GeSb₂Se₄ (space group #166) by DFT-PBE (remark: doubtful: it includes the strain energy of another functional's geometry) → energy of formation -0.01 eV/atom
InGaSb₂ (space group #8) by DFT-PBE → energy of formation 0.01 eV/atom
KLaZr₂O₆ (space group #38) by DFT-PBE → energy of formation -3.18 eV/atom
BaGa₂As₂ (space group #14) by PET-OMat-S (machine-learned potential) → energy of formation -0.64 eV/atom
K2CuP (space group Cmcm) by PET-OMat-S (machine-learned potential) → energy of formation -0.35 eV/atom
Co₂WMoO₈ (space group #3) by r2SCAN+rVV10 (remark: doubtful: it includes the strain energy of another functional's geometry) → energy of formation -1.97 eV/atom
Si₃GeP₄SeO (space group #1) by DFT (LDA) (remark: doubtful: it includes the strain energy of another functional's geometry) → energy of formation -0.48 eV/atom
LaLuAl₂O₆ (space group #121) by AM05 (remark: doubtful: it includes the strain energy of another functional's geometry) → energy of formation -3.28 eV/atom
AlB2-type NbB2 (space group P6/mmm) by DFT (r2SCAN) → energy of formation -0.71 eV/atom; vs experimental value: formation enthalpy -251 kJ/mol, or -0.8673 eV/atom
TiSiO₄ (space group #173) by DFT-PBE (remark: doubtful: it includes the strain energy of another functional's geometry) → energy of formation -2.93 eV/atom
In₂Bi₂Te₃ (space group #166) by PBE+D3(BJ) → energy of formation -0.20 eV/atom
KFeSe2 (space group C2/c) by DFT-PBEsol → energy of formation -0.70 eV/atom
SrAg4Bi2 (space group R-3m) by DFT-PBE → energy of formation -0.21 eV/atom
AgCu₇O₄ (space group #10) by MACE-MPA-0+D3(BJ) (machine-learned potential) → energy of formation -0.38 eV/atom
SrCd₂PAs (space group #99) by DFT-PBEsol → energy of formation -0.47 eV/atom
In₃Al₂As₅ (space group #44) by MACE-MPA-0 (machine-learned potential) → energy of formation -0.33 eV/atom